Calculated properties

ordered MoAs0.5P0.5(010) (space group Pmc21) (slab thickness = 19.2 Å) was studied in DFT-PBE, where its WF equals 3.51 eV.
Within DFT-r2SCAN, the (010) surface of FeB4 (space group Pnnm) (5.3 Å film) is found to have a WF of 5.95 eV.
Within DFT-PBE, Co2FeSi(110) (space group Fm-3m) (slab thickness = 6.0 Å) is found to have a WF of 4.80 eV.
delafossite PdCoO2(11-20) (space group R-3m) (slab thickness = 8.6 Å) was studied in DFT-PBE, where its WF equals 4.70 eV. Measurements on PdCoO2 (R-3m) find a work function of 7.8 eV (single crystal, (0001) face, scanning tunnelling microscopy).